Simulation summary

stannite-type copper zinc germanium sulfide
functional: r2SCANh
volume: 19 Å³/atom

delafossite LaCuO2 in R-3m, No. 166
functional: r2SCAN+rVV10
volume: 18 Å³/atom
experiment: volume = 18.10 Å³/atom (diffraction)

Ca1 Ge1 Mg3 N4 in I41/a, No. 88
functional: HSE
volume: 13 Å³/atom

YPd4As2 in P42/mnm
functional: r²SCAN
volume: 17 Å³/atom

orthorhombic silicon diarsenide in Pbam, No. 55
functional: r2SCAN+D4
volume: 23 Å³/atom
experiment: SiAs2 (Pa-3): volume = 18.21 Å³/atom (diffraction)

Pd1 Pt1 Te1 in P4/nmm, No. 129
functional: r2SCAN+rVV10
volume: 19 Å³/atom

Ba1 Bi1 Ca1 in P4/nmm, No. 129
functional: r2SCAN+rVV10
volume: 39 Å³/atom

Hf6 N1 O1 in R-3, No. 148
functional: optB86b-vdW
volume: 17 Å³/atom